PdRuNi2Ge2Si2 (Pm, No. 6) (at 20 GPa) was studied in PBE, where its cell volume per atom equals 12.6 Å3/atom.

Pb2NBr (R-3m, No. 166) was studied in PET-MAD-S 1.6 (machine-learned potential), where its cell volume per atom equals 24.0 Å3/atom.

Cu2ZnSiTe4 (I-42m, No. 121) (at 4 GPa) was studied in PET-OMat-S (machine-learned potential), where its cell volume per atom equals 25.5 Å3/atom.

Within SevenNet-l3i5 (machine-learned potential), ZnIn2Se2Te2 (C2, No. 5) is found to have a cell volume per atom of 32.0 Å3/atom.

Within PBEsol, BaSrHf2O6 (P4/mmm, No. 123) (+2% uniaxial strain along [001]) is found to have a cell volume per atom of 14.3 Å3/atom.

Fe2LuSi2 (I4/mmm) was studied in SevenNet-l3i5 (machine-learned potential), where its cell volume per atom equals 14.5 Å3/atom.

Within PET-OMat-S (machine-learned potential), IrRhCo2 (Cm, No. 8) (-2% uniaxial strain along [010]) is found to have a cell volume per atom of 12.4 Å3/atom.

Within GFN1-xTB (tight binding), wurtzite BeTe is found to have a cell volume per atom of 21.4 Å3/atom.

TaSi2C3 (P3m1) (+0.5% biaxial strain in the (0001) plane) was studied in PBEsol, where its cell volume per atom equals 11.7 Å3/atom.

Within PBE, InAlTe2 (R-3m, No. 166) (-1.2% uniaxial strain along [11-20]) is found to have a cell volume per atom of 29.1 Å3/atom.

Within SevenNet-l3i5 (machine-learned potential), MgZnO2 (R3m, No. 160) is found to have a cell volume per atom of 12.3 Å3/atom.

Ba2AlTaO6 (Fm-3m, No. 225) was studied in LDA, where its cell volume per atom equals 12.4 Å3/atom.

Within CHGNet 0.3.0+D3(BJ) (machine-learned potential), LaYO3 (P3m1, No. 156) (-3.6% biaxial strain in the (11-20) plane) is found to have a cell volume per atom of 14.5 Å3/atom.

Within PET-MAD-S 1.6+D3(BJ) (machine-learned potential), Cd4Pb2S5Te (P3m1) is found to have a cell volume per atom of 29.1 Å3/atom.

Within PBEsol, ZrS2 (Pca21, No. 29) (-0.75% uniaxial strain along [100]) is found to have a cell volume per atom of 19.4 Å3/atom.

Pd2Ge (P63/mmc, No. 194) was studied in PET-MAD-S 1.6 (machine-learned potential), where its cell volume per atom equals 14.9 Å3/atom.

AlB6N4As3 (Cm) was studied in PET-MAD-S 1.6 (machine-learned potential) (remark: doubtful: it relaxed to a cell whose proportions differ from the given one's by over 8%), where its cell volume per atom equals 10.0 Å3/atom.

CaZrO3 (I4/mcm, No. 140) was studied in PBE, where its cell volume per atom equals 13.5 Å3/atom. Measurements on CaZrO3 (Pm-3m) find a volume of 12.99 Å³/atom (diffraction).

Zn2TiGeO6 (R3, No. 146) was studied in MACE-MPA-0 (machine-learned potential), where its cell volume per atom equals 10.5 Å3/atom.

Within PET-OMAD-S (machine-learned potential), BiPd (Cmc21, No. 36) is found to have a cell volume per atom of 20.9 Å3/atom. Experimentally, it has a volume of 20.90 Å³/atom (diffraction).

Within PBE+D3(BJ), chalcopyrite MgSiN2 is found to have a cell volume per atom of 10.6 Å3/atom.

Zr2TaNb2N5 (Imm2) (+2% uniaxial strain along [100]) was studied in SevenNet-l3i5 (machine-learned potential), where its cell volume per atom equals 11.5 Å3/atom.

Within LAK, zinc-blende GaN (F-43m) (at 4.5 GPa) is found to have a cell volume per atom of 11.5 Å3/atom. In experiments on GaN (P63mc) at ambient pressure, the volume is 11.52 Å³/atom (diffraction).

Within PBE, NaAsF4 (R-3m, No. 166) is found to have a cell volume per atom of 13.0 Å3/atom.